First-principles data

Q: What does r2SCAN give for Ca2ErTaO6 (calcium erbium tantalum oxide) (space group #146) (remark: without LO-TO splitting)?
A: The highest Γ-point phonon frequency is 737 cm^-1.

Q: What does HSE06 give for BeSiN2 (beryllium silicon nitride) (space group #33) (remark: without LO-TO splitting)?
A: The highest Γ-point phonon frequency is 1068 cm^-1.

Task: estimate the HSE06 result for Hf2B2O7 (space group #11) (remark: without LO-TO splitting).
Answer: highest Γ-point phonon frequency 1154 cm^-1

Q: What does r2SCAN give for Ba4Au2Sc2HfO8 (space group #139) (remark: without LO-TO splitting)?
A: The highest Γ-point phonon frequency is 761 cm^-1.

Task: estimate the r2SCAN result for BaTa2O6 (barium metatantalate) (space group #55) (remark: without LO-TO splitting).
Answer: highest Γ-point phonon frequency 839 cm^-1

Q: What does r²SCANh give for Y2MgZrO6 (yttrium magnesium zirconium oxide) (space group #14) (remark: without LO-TO splitting)?
A: The highest Γ-point phonon frequency is 694 cm^-1.

As measured, WS2 (P63/mmc) has a highest zone-centre phonon of 438.3 cm⁻¹ (powder, 300 K, infrared reflectance).
Q: What does r²SCAN+rVV10 give for 2H-WS2 (space group P63/mmc) (remark: without LO-TO splitting)?
A: The highest Γ-point phonon frequency is 442 cm^-1.